Calculated properties

Crystal; Space group; Case; Functional; Result; experimental value
V3B2; P4/mbm; +1.6% biaxial strain in the (001) plane; M06-SX; calculated Eg 0.00 eV; unstrained V3B2 (P4/mbm): band gap 0 eV (metallic, no gap)
Al2Li2S6Si; No. 9; -; r2SCAN meta-GGA; CBM effective mass 0.42 m_0; -
C4H6N4O4; No. 148; P = 4 GPa; r2SCAN+D3(BJ); average volume per atom 7.9 Å³/atom; C4H6N4O4 (R-3) at ambient pressure: volume 9.41 Å³/atom (293 K, diffraction)
Al4As4B3N3; No. 160; -; PET-MAD-S 1.6 (machine-learned potential); average volume per atom 13.7 Å³/atom; -
C18H12N4; No. 2; -; r2SCAN+D3(BJ); CBM effective mass 1.36 m_0; -
Fe3In2Si4; Cmcm; -; HISS; calculated Eg 0.00 eV; -
LaLuBi2 intermetallic; No. 123; -; HSE06 hybrid DFT; calculated Eg 0.00 eV; -
chromium boride (Cr5B3); No. 140; (001)-plane biaxial strain: +0.75%; HISS; calculated Eg 0.00 eV; unstrained Cr5B3 (I4/mcm): band gap 0 eV (metallic, no gap)
Lu2Ni2O7; Fd-3m; -; AM05; CBM effective mass 0.88 m_0; -
CoHf3SSeTi3; No. 174; (0001)-plane biaxial strain: +0.8%; HISS+SOC; average DOS within approximately ±0.2 eV of the Fermi level 0.368 states/eV per atom; -
Br3Ca2Cl4Cs4I; No. 38; uniaxial [010] strain of +1%, laterally clamped; HSE06 hybrid DFT; "calculated minimum vertical band gap 5.431 eV; E(ε) − E(0) 0.302 meV/atom; uniaxial stress σ (positive in tension) 0.312 GPa"; -
ZrPtIn; P-62m; -; GGA-PBEsol; average DOS within approximately ±0.2 eV of the Fermi level 0.324 states/eV per atom; -